As measured, GaP (F-43m) has a band gap of 2.3 eV (p-type). When cubic GaP is calculated with DFT-PBEsol, the calculated electronic band gap is 1.45 eV.
We ran optB86b-vdW on thortveitite-type In₂Si₂O₇ (ε = -2.4% along [010], all other strain components zero) and found that its calculated electronic band gap is 3.04 eV.
As measured, unstrained AuIn2 (Fm-3m) has a band gap of 0 eV (a metal, no gap). We ran r2SCAN+SOC on blue gold (AuIn₂) (ε = +1.6% along [111], all other strain components zero) and found that its calculated electronic band gap is 0.00 eV.
As measured, AlP (F-43m) has a band gap of 2.45 eV (300 K, indirect). When wurtzite AlP [P63mc] is calculated with LDA (VWN), the calculated electronic band gap is 1.81 eV.
We ran DFT (LDA) on In5P2As2Sb [Cm] (+1.6% uniaxial strain along [100], other dimensions held) and found that its calculated electronic band gap is 0.00 eV.
We ran hybrid DFT (HSE06) on Zn₂HgSe₂Te [Cm, no. 8] (+0.75% shear deformation between [100] and [010]) and found that its calculated electronic band gap is 0.31 eV.
When LaRu₂SiAs [I4mm, no. 107] is calculated with hybrid DFT (HSE06), the calculated electronic band gap is 0.00 eV.
When Ni2AgSn2 [P3m1] is calculated with hybrid DFT (HSE06), the calculated electronic band gap is 0.00 eV.
When LuNi₄Ge [F4̄3m, no. 216] (constrained to the LuNi₄Sn lattice) is calculated with rMS-RPBEl, the calculated electronic band gap is 0.00 eV.
We ran vdW-DF-cx on Bi3InS6 [R3m] (+4.5% biaxial strain in the (0001) plane) and found that its calculated electronic band gap is 0.49 eV.
We ran hybrid DFT (HSE06) on ordered Hg₀.₄Zn₀.₆S₀.₈Se₀.₂ [Imm2, no. 44] (constrained to the Cd₂Zn₃S₄Se lattice) and found that its calculated electronic band gap is 1.53 eV.
We ran DFT-PBEsol on Hf2Zr3Ga [P4/mmm] and found that its calculated electronic band gap is 0.00 eV.
We ran hybrid DFT (HSE06) on Lu₃RhNi₂ [P4/mmm, no. 123] and found that its calculated electronic band gap is 0.00 eV.
We ran evGW0@r2SCAN on BeCd2Te3 [P3m1] (+1.2% biaxial strain in the (0001) plane) and found that its calculated electronic band gap is 2.19 eV.
Experiment gives unstrained InSe (P-6m2) a band gap of 1.31 eV (4 K, near-band-edge photoluminescence peak). When epsilon-InSe [P6̄m2, no. 187] (-2% strain applied along the [0001] axis) is calculated with HSE06+D3, the calculated electronic band gap is 1.05 eV.
When Sr2AlTaO6 [C2/m] is calculated with TPSSh, the calculated electronic band gap is 4.63 eV.
When Ta₂CSi [Pmn2₁, no. 31] is calculated with vdW-DF3-opt2, the calculated electronic band gap is 0.00 eV.
When Sr₂Ni₂GaGe [P4mm, no. 99] is calculated with hybrid DFT (HSE06), the calculated electronic band gap is 0.00 eV.
We ran HISS on ZnCo₂Ga [Fm3̄m, no. 225] and found that its calculated electronic band gap is 0.00 eV.
In the lab, Bi2GeO5 (orthorhombic, Cmc21) shows an optical gap of 3.35 eV (powder, nanostructure, from absorption edge near 370 nm, nanosheet microflowers, UV-vis diffuse reflectance). When Bi2GeO5 [Cmc21] is calculated with hybrid DFT (HSE06), the calculated electronic band gap is 3.76 eV.
We ran hybrid DFT (HSE06) on ordered Si₁.₅Ge₀.₅C₃ [Cm, no. 8] (-1.5% biaxial strain parallel to (100)) and found that its calculated electronic band gap is 1.47 eV.
We ran DD-PBE0+SOC on Tl₃AsO₄ [P6₃, no. 173] and found that its calculated electronic band gap is 3.83 eV.
When Ba2SrHf2O7 [I4/mmm] is calculated with hybrid DFT (HSE06), the calculated electronic band gap is 5.19 eV.
We ran OFR2 on ordered Ge₀.₅Si₃.₅C [R3m, no. 160] ((0001) in-plane biaxial strain of -3%, no out-of-plane cell relaxation) and found that its calculated electronic band gap is 0.00 eV.